DFT results

[PBE] CSi (space group Pmma, #51): density of electronic states g(E) within roughly 0.2 eV on either side of the Fermi level = 0.238 states/eV per atom, ⟨vF⟩ = 7.394 10⁵ m/s
[rVV10] Hf2TaNbN4 (space group Pmm2): density of electronic states g(E) within roughly 0.2 eV on either side of the Fermi level = 0.309 states/eV per atom
[r²SCAN] body-centered cubic Ta, under 4 GPa pressure: density of electronic states g(E) within roughly 0.2 eV on either side of the Fermi level = 1.238 states/eV per atom, ⟨vF⟩ = 6.272 10⁵ m/s
[PBEsol] Fe3NPd (space group Pm-3m, #221), (001) plane strained biaxially by -1.5%: density of electronic states g(E) within roughly 0.2 eV on either side of the Fermi level = 0.941 states/eV per atom, spin polarization near the Fermi level = -48.41 %, largest atomic spin magnetic moment = 2.546 μ_B, direction-averaged in-plane stress σip (positive for tension) = -6.320 GPa
[GFN1-xTB (tight binding)] ordered Ge0.5Si1.5C3 (space group R3m, #160), under 2 GPa pressure: density of electronic states g(E) within roughly 0.2 eV on either side of the Fermi level = 0.163 states/eV per atom
[r²SCAN] La2O6PbSn (space group P4/mmm, #123) (remark: doubtful: the average over energy may be far from the value at the Fermi level itself, and can even change the other way): density of electronic states g(E) within roughly 0.2 eV on either side of the Fermi level = 1.535 states/eV per atom
[LDA] Rh3Pb2S2 (space group R-3m), +2% biaxial strain in the (0001) plane: density of electronic states g(E) within roughly 0.2 eV on either side of the Fermi level = 0.573 states/eV per atom, E_strained − E_unstrained = 9.988 meV/atom, direction-averaged in-plane stress σip (positive for tension) = 3.844 GPa
[PBEsol] rock-salt TaC (space group Fm-3m): density of electronic states g(E) within roughly 0.2 eV on either side of the Fermi level = 0.314 states/eV per atom, ⟨vF⟩ = 9.615 10⁵ m/s, isotropically averaged Drude plasma energy = 8.279 eV, directionally averaged resistivity–mean free path product = 6.975 10⁻¹⁶ Ω m² [lab value: plasma energy = 7.9 eV (fit to optical phase data)]
[r²SCAN] L12 AgPt3 (space group Pm-3m, #221): density of electronic states g(E) within roughly 0.2 eV on either side of the Fermi level = 0.854 states/eV per atom
[r²SCAN] ordered W0.5Mo0.5N (space group Pmm2, #25), +1.5% [010] uniaxial strain, lateral dimensions fixed: density of electronic states g(E) within roughly 0.2 eV on either side of the Fermi level = 0.509 states/eV per atom, ⟨vF⟩ = 5.425 10⁵ m/s, E_strained − E_unstrained = 5.119 meV/atom, σ_uniaxial (tensile > 0) = 10.71 GPa
[PBEsol] CoNiSn8 (space group C222, #21): density of electronic states g(E) within roughly 0.2 eV on either side of the Fermi level = 0.494 states/eV per atom
[PBEsol] Pb2W (space group P6_222, #180): density of electronic states g(E) within roughly 0.2 eV on either side of the Fermi level = 0.699 states/eV per atom
[r²SCAN] Al4CoNi2Ru (space group R-3m, #166): density of electronic states g(E) within roughly 0.2 eV on either side of the Fermi level = 0.229 states/eV per atom, spin polarization near the Fermi level = 27.06 %, largest atomic spin magnetic moment = 1.232 μ_B
[PBE] ScNbCS (space group R3m), -2.4% uniaxial strain along [0001], other dimensions held: density of electronic states g(E) within roughly 0.2 eV on either side of the Fermi level = 0.298 states/eV per atom, ⟨vF⟩ = 3.358 10⁵ m/s
[RPBE] SeTeTi, 2D form, at the lattice parameters of MoSeTe: density of electronic states g(E) within roughly 0.2 eV on either side of the Fermi level = 0.718 states/eV per atom
[PBEsol] AgHgIn6 (space group P-6m2, #187), (0001) plane strained biaxially by -1%: density of electronic states g(E) within roughly 0.2 eV on either side of the Fermi level = 0.407 states/eV per atom, E_strained − E_unstrained = 1.297 meV/atom, direction-averaged in-plane stress σip (positive for tension) = -0.764 GPa
[PBEsol] MoTe2, 2D form, biaxial in-plane strain ε = -0.8%: density of electronic states g(E) within roughly 0.2 eV on either side of the Fermi level = 0.260 states/eV per atom, E_strained − E_unstrained = 2.089 meV/atom, mean in-plane stress (σxx + σyy)/2 (negative in compression) = -1.072 N/m
[PBE] O3V2 (space group R-3m, #166): density of electronic states g(E) within roughly 0.2 eV on either side of the Fermi level = 0.423 states/eV per atom
[LDA] AsFeGaMn (space group P2_1, #4), (010)-plane biaxial strain: +2.25%, cell clamped out of plane: density of electronic states g(E) within roughly 0.2 eV on either side of the Fermi level = 0.729 states/eV per atom, spin polarization near the Fermi level = -49.26 %, largest atomic spin magnetic moment = 2.220 μ_B, E_strained − E_unstrained = 14.82 meV/atom, direction-averaged in-plane stress σip (positive for tension) = 7.550 GPa
[LDA] ordered Sn0.2Ge0.6Si0.2 (space group R3m, #160): density of electronic states g(E) within roughly 0.2 eV on either side of the Fermi level = 0.059 states/eV per atom
[RPBE] Ta2N (space group P63/mmc): density of electronic states g(E) within roughly 0.2 eV on either side of the Fermi level = 0.506 states/eV per atom
[PBEsol] Co3Fe4Mn (space group Pm, #6), -1% strain applied along the [001] axis: density of electronic states g(E) within roughly 0.2 eV on either side of the Fermi level = 0.942 states/eV per atom, spin polarization near the Fermi level = 1.50 %, largest atomic spin magnetic moment = 2.528 μ_B, E_strained − E_unstrained = 1.410 meV/atom, σ_uniaxial (tensile > 0) = -3.524 GPa
[optB86b-vdW] Pt: density of electronic states g(E) within roughly 0.2 eV on either side of the Fermi level = 1.863 states/eV per atom, ⟨vF⟩ = 4.158 10⁵ m/s, shear modulus (VRH average) = 61.49 GPa, polycrystalline Young's modulus (Hill) = 171.4 GPa, C11 = 331.8 GPa, C12 = 236.7 GPa [lab value: shear modulus = 62 GPa, Young's modulus = 170 GPa (fcc), C11 = 346.7 GPa (single crystal, 300 K), C12 = 245.8 GPa (single crystal, 300 K, inelastic X-ray scattering)]
[revPBE] InLi (space group Pm-3m, #221): density of electronic states g(E) within roughly 0.2 eV on either side of the Fermi level = 0.322 states/eV per atom, ⟨vF⟩ = 12.12 10⁵ m/s
[LDA (VWN)] Ge2Pb3 (space group R-3m, #166): density of electronic states g(E) within roughly 0.2 eV on either side of the Fermi level = 0.524 states/eV per atom
[PBEsol+D3] AuHgP2Pb (space group Cm, #8): density of electronic states g(E) within roughly 0.2 eV on either side of the Fermi level = 0.340 states/eV per atom
[PBE+D3(BJ)] Pb3GeSn2 (space group Imm2): density of electronic states g(E) within roughly 0.2 eV on either side of the Fermi level = 0.181 states/eV per atom
[PBEsol] CNbSY (space group R3m, #160), at the lattice parameters of ScNbCS: density of electronic states g(E) within roughly 0.2 eV on either side of the Fermi level = 0.278 states/eV per atom, ⟨vF⟩ = 4.164 10⁵ m/s
[PBEsol] W3Ru3P2 (space group Pm): density of electronic states g(E) within roughly 0.2 eV on either side of the Fermi level = 0.702 states/eV per atom
[PBE] ordered NiPdSi1.5Ge0.5 (space group Pm, #6), at the lattice parameters of Pt2Pd2Si3Ge: density of electronic states g(E) within roughly 0.2 eV on either side of the Fermi level = 0.347 states/eV per atom
[PBE] NbS4V (space group Cmmm, #65), under 4 GPa pressure: density of electronic states g(E) within roughly 0.2 eV on either side of the Fermi level = 0.628 states/eV per atom
[r²SCAN] D019 MoCo3 (space group P63/mmc): density of electronic states g(E) within roughly 0.2 eV on either side of the Fermi level = 0.617 states/eV per atom, spin polarization near the Fermi level = 21.29 %, largest atomic spin magnetic moment = 0.844 μ_B